With PW91, we obtain for CuGaAsBr in I2<sub>1</sub>2<sub>1</sub>2<sub>1</sub> (-1.5% uniaxial strain along [100]) (remark: doubtful: the gap is so narrow that the bands may be crossed or inverted) a computed VBM–CBM gap of 0.11 eV. With HSE06@PBE, we obtain for lanthanum lutetium oxide in C2/m a computed E<sub>g</sub>^dir of 5.803 eV. Experiment gives LaLuO3 (Pnma) an optical gap of 5.6 eV (at an unstated temperature, on a single crystal). Calculations on FeCoPt<sub>3</sub>Ni<sub>3</sub> in Pmm2 with PET-OMat-S (machine-learned potential) yield a mean atomic volume of 12.9 A^3/atom. With PET-OMat-S (machine-learned potential), we obtain for Li<sub>2</sub>TaOsO<sub>6</sub> in R3 (+1.2% biaxial strain in the (0001) plane) an energy relative to the unstrained structure of 1.897 meV/atom and an average of the two in-plane principal stresses (tension taken as positive) of 2.390 GPa. Calculations on B2 RuAl in Pm-3m (-1% biaxial strain in the (111) plane) with CHGNet 0.3.0 (machine-learned potential) yield a wavenumber of the lowest-lying optical phonon at the Brillouin zone centre (negative if imaginary) of 149.3 cm⁻¹. With MACE-MPA-0 (machine-learned potential), we obtain for rhombohedral BTO a mean atomic volume of 13.5 A^3/atom. Measurements on it find a volume of 12.83 Å³/atom (diffraction). Calculations on Cs<sub>2</sub>Rb<sub>2</sub>NBr in Pm (on the lattice of Cs2Rb2NCl) with r²SCAN+rVV10 (remark: doubtful) yield a density of electronic states g(E) within roughly 0.4 eV on either side of the Fermi level of 0.207 states/eV per atom. With GGA-PBEsol, we obtain for LaBiTi<sub>2</sub>O<sub>6</sub> in R32 (at 7.5 GPa) a unit cell dimension a of 5.584 Å, a c of 12.82 Å, a volumetric mass density of 7.766 g/cm3, a mean nearest-neighbour distance of 2.055 Å and an avg. NN distance at the Ti site (6 neighbors) of 1.970 Å. Calculations on MgZn<sub>2</sub>S<sub>3</sub> in Cc (+3.6% shear strain between [001] and [010]) with LDA yield a conduction-band effective mass of 0.20 m_e. With PET-OMAD-S+D3(BJ) (machine-learned potential), we obtain for Be<sub>2</sub>GaN<sub>2</sub>Cl in P-6m2 a wavenumber of the lowest-lying optical phonon at the Brillouin zone centre (negative if imaginary) of -178.1 cm⁻¹. Calculations on Sr5Ge3H in I4/mcm (on the lattice of Ca5Ge3H) with GGA-PBE (remark: doubtful) yield a density of electronic states g(E) within roughly 0.4 eV on either side of the Fermi level of 0.458 states/eV per atom. With r²SCAN, we obtain for ordered HfGe<sub>0.5</sub>Si<sub>0.5</sub>O<sub>4</sub> in Cmm2 a conduction-band effective mass of 0.76 m_e.